Calculated properties

[GGA-PBE] lanthanum niobate (LaNbO₄) [P4̄m2]: volume per atom = 12.9 Å³ per atom; vs lab value: LaNbO4 (C2/c): volume 13.85 Å³/atom (diffraction)
[GGA-PBE] Pb3Pt2S4Se [Cm]: heat of formation = -0.27 eV per atom
[PBE+U] Ca₄Cr₇O₁₆ [Fmm2]: net spin moment = 0.00 μB per atom
[HSE] tungsten dioxide (WO₂), freestanding sheet: E_vac − E_CBM = 4.84 eV
[GGA-PBEsol] InAlO₃ [Imma]: electron effective mass m* = 0.27 mₑ
[WC] Cs2TaNbO6 [Fm-3m]: electron effective mass m* = 0.40 mₑ
[GGA-PBEsol] Sc₂YN₃ [I4/mmm]: B0 = 191 GPa
[PET-OMat-S (machine-learned potential)] zinc-blende SiGe: volume per atom = 22.0 Å³ per atom
[GGA-PBE] Sr₂AgAuP₂ [P6̄m2]: theoretical density = 6.310 g/cm³, average nearest-neighbor distance ⟨dNN⟩ = 2.799 Å, cell length a = 4.405 Å, unit cell dimension c = 8.489 Å, mean distance between the phosphorus site and the 3 closest atoms = 2.543 Å
[r²SCAN] Sn₂S₃Se [Imm2], biaxially strained by +0.75% in the (001) plane: longest Sn bond length in the first coordination shell = 2.709 Å, out-of-plane strain ε⊥ for the (001) orientation = -0.671 %
[GGA-PBEsol] delta′-Ti2N [I41/amd], -1.5% biaxial strain in the (100) plane: volume per atom = 12.1 Å³ per atom; vs lab value: unstrained Ti2N (I41/amd): volume 12.58 Å³/atom (diffraction)
[Stillinger-Weber (force field)] Cd₃Hg₃Se₂Te₄ [P3m1]: B0 = 46 GPa
[PBEsol+D3(BJ)] Li₄Au₂SnPb [R3m]: electronic DOS in a window of about ±0.2 eV centered on the Fermi energy = 0.258 states/eV per atom
[PBE+U] PbSiCO [P3m1]: electronic DOS in a window of about ±0.2 eV centered on the Fermi energy = 0.441 states/eV per atom
[r2SCAN+SOC] Ga2BC2 [I4/mmm]: volume per atom = 10.9 Å³ per atom
[GGA-PBE] Ga₂AlPAs₂ [Imm2], biaxially strained by -0.5% in the (001) plane: volume per atom = 22.6 Å³ per atom